Simulation summary

According to r²SCAN+D4, BSe (R-3m) (under 2 GPa) has a volume of 15.5 Å³/atom.

At the HSEsol level, Co5Ni (Cmmm) (+0.8% strain applied along the [100] axis) shows a volume of 10.9 Å³/atom.

At the DFT (PBEsol) level, La2Pt2SiGe3 (Amm2) (-1.5% strain applied along the [001] axis) shows a volume of 20.2 Å³/atom.

According to HSE06 hybrid DFT, In3AsS3 (Cm) (-0.75% (010) biaxial strain) has a volume of 28.0 Å³/atom.

According to DFT (PBEsol), Ti2Ta2CoAl7 (Imm2) (-0.5% biaxial strain in the (001) plane) has a volume of 15.0 Å³/atom.

At the EAM (force field) level, Co5CuAl4 (P4/mmm) (at 5 GPa) shows a volume of 12.4 Å³/atom.

According to rVV10, C18H10Te4 (P-1) has a volume of 12.9 Å³/atom.

According to r2SCAN meta-GGA, CsRbLi2SSe (Amm2) has a volume of 35.5 Å³/atom.

At the PET-OMAD-S (machine-learned potential) level, Ru2RhAl3 (P4/mmm) shows a volume of 13.1 Å³/atom.

According to DFT (PBEsol), KAgZnO2 (C2/m) has a volume of 16.0 Å³/atom.

At the DFT-LDA level, TiS (P-6m2) shows a volume of 14.0 Å³/atom. Experimentally, TiS (R-3m) has a volume of 14.86 Å³/atom (diffraction).

According to MACE-MPA-0 (machine-learned potential), PbCdSTe (R3m) (-1.5% (0001) biaxial strain) has a volume of 27.6 Å³/atom.

At the DFT (PBEsol) level, TiCr5Ga2 (P-4m2) (+3% uniaxial strain along [100]) shows a volume of 12.4 Å³/atom.

At the r2SCAN meta-GGA level, 27H-SiC (P3m1) (+1% (0001) biaxial strain) shows a volume of 10.5 Å³/atom. When unstrained SiC (R3m) is measured, the volume is 10.33 Å³/atom (diffraction).

At the r2SCAN meta-GGA level, Ni5PdGe3 (Amm2) (remark: doubtful: it relaxed to a cell whose proportions differ from the given one's by over 8%) shows a volume of 12.4 Å³/atom.

At the MACE-MPA-0+D3(BJ) (machine-learned potential) level, Ti2FePdBi2 (I-42d) (at 2.5 GPa) shows a volume of 18.3 Å³/atom.

According to DFT (PBEsol), MgNi2B2 (I4/mmm) has a volume of 9.7 Å³/atom.

At the DFT (PBEsol) level, BaZrP2 (P4/nmm) shows a volume of 27.7 Å³/atom.

According to DFT (PBEsol), Mn3Ga (P6_3/mmc) (under 6 GPa) (remark: not the ground state) has a volume of 11.0 Å³/atom.

At the r2SCAN meta-GGA level, CsFeI3 (P63/mmc) (spins alternating (0001) planes) shows a volume of 39.9 Å³/atom.

According to r2SCAN meta-GGA, MgSnP2O8 (C2/m) (-1% (010) biaxial strain) has a volume of 11.2 Å³/atom.

At the HSE06 hybrid DFT level, Ni6CuAgGa4 (I4/mmm) shows a volume of 12.2 Å³/atom.

According to r²SCAN+D3(BJ), Ti3PtS8 (R-3m) (at 4.5 GPa) has a volume of 17.9 Å³/atom.

According to HSE06+D3, C7H5NO5 (P-1) (-1.6% (100) biaxial strain) has a volume of 9.8 Å³/atom. Measurements on unstrained C7H5NO5 (P-1) find a volume of 9.91 Å³/atom (120 K, diffraction).